| crystal | space group | case | method | remark | result | experiment |
|---|---|---|---|---|---|---|
| NaSbTe₂ | P3m1 | - | PBEsol | without LO-TO splitting | highest optical phonon frequency at Γ 181 1/cm | - |
| Sc3Al2N5 | I4/mmm | - | vdW-DF2 | - | cell volume per atom 11 A^3/atom | - |
| Zn₄SeTe₃ | Pm | - | MACE-MPA-0+D3(BJ) (machine-learned potential) | - | compression modulus 53 GPa | - |
| Ti3Al | P63/mmc | - | r2SCAN | doubtful: it includes the strain energy of another functional's geometry | ΔHf -0.3 eV/atom | formation enthalpy = -100.4 kJ/mol (300 K) |
| Sc6InSnC2 | Fm-3m | +1% uniaxial strain along [110] | PBE | - | cell volume per atom 19 A^3/atom | - |
| Co₂Pt₂PdNi | C2/m | - | SevenNet-0 (machine-learned potential) | - | compression modulus 212 GPa | - |
| TiSnS₃Se | P3m1 | -1.5% isotropic strain within the (0001) plane | PBE+D3(BJ) | - | strain energy per atom 5.324 meV atom⁻¹; mean biaxial stress (tension positive) -2.505 GPa | - |
| MgZnSn₂O₆ | R3 | - | MACE-MPA-0 (machine-learned potential) | - | G_VRH 78.29 GPa; Hill Young's modulus EH 203.1 GPa; C11 286.5 GPa; C12 125.4 GPa; C13 107.7 GPa; C33 251.6 GPa | - |
| HfSiO₄ | Cmmm | +0.75% uniaxial strain parallel to [001] | HSE06@PBE | - | calculated min. direct gap 3.734 eV | - |
| ScGaAl₂O₆ | R3 | - | PBE | without LO-TO splitting | highest optical phonon frequency at Γ 675 1/cm | - |
| Hf₆TaNbC₈ | C2/m | -1.5% isotropic strain within the (001) plane | r2SCAN | - | length of lattice vector a 20.98 Å; unit-cell edge length b 3.196 Å; length of lattice vector c 5.661 Å; mass density 12.65 g/cm3; mean NN distance 2.262 Å; d_min(Hf–first shell) 2.272 Å | - |
| TiTa₂NbO₈ | Immm | - | r2SCAN | - | cell volume per atom 12 A^3/atom | - |
| Ge₂HfTiO₆ | Fm3̄m | - | MACE-MPA-0 (machine-learned potential) | - | ΔHf -2.2 eV/atom | - |
| B20 MnSi | - | +0.5% isotropic strain within the (001) plane | PBE | - | calculated electronic band gap 0.0 eV | unstrained MnSi (P213): band gap = 0 eV (a metal, no gap) |
| LiCaGaAs₂ | P3m1 | - | PBE+D3 | - | ΔHf -0.8 eV/atom | - |
| LiAlTi₂O₆ | Pmm2 | - | r2SCAN | doubtful | electron effective mass 2.10 m_0 | - |
| Hf2GeSiO8 | I-4 | +0.8% biaxial strain in the (001) plane | PBEsol | doubtful | strain energy per atom 1.872 meV atom⁻¹ | - |
| TiAl | P6̄m2 | under an applied pressure of 8 GPa | SevenNet-0 (machine-learned potential) | - | cell volume per atom 16 A^3/atom | - |
| ThP2C | R-3m | on the lattice of ThB2C | PBEsol | without LO-TO splitting | highest optical phonon frequency at Γ 1944 1/cm | - |
| Ba₂ScTaO₆ | P4/mmm | - | HSEsol | - | calculated min. direct gap 2.458 eV | Ba2ScTaO6 (Fm-3m): band gap = 4.66 eV (powder, diffuse reflectance) |
| Ni₄Si₃Ge | Pm | - | PBE | - | D(E) averaged from about 0.2 eV below to about 0.2 eV above EF 0.300 states/eV per atom | - |
| CuInCr₄S₈ | F4̄3m | - | vdW-DF-cx | - | net magnetization 0.9 Bohr magnetons per atom | - |
| In₃GaSe₄ | P3m1 | - | PBE+D3(BJ) | - | hole eff. mass (directional harmonic avg.) 0.121 m_0 | - |
| InAlO3 | R32 | -2.4% biaxial strain in the (10-10) plane | MACE-MPA-0+D3(BJ) (machine-learned potential) | - | strain energy per atom 12.48 meV atom⁻¹; mean biaxial stress (tension positive) -7.971 GPa | - |